Simulation summary

When B2NSb in R3m, rhombohedral is calculated with DFT-PBE, the volume is 12 Å³ per atom.
We ran DFT-PBEsol on rocksalt indium monotelluride (at p = 2 GPa) and found that its volume is 28 Å³ per atom. In experiments on InTe (Fm-3m) at ambient pressure, the volume is 29.22 Å³/atom (diffraction).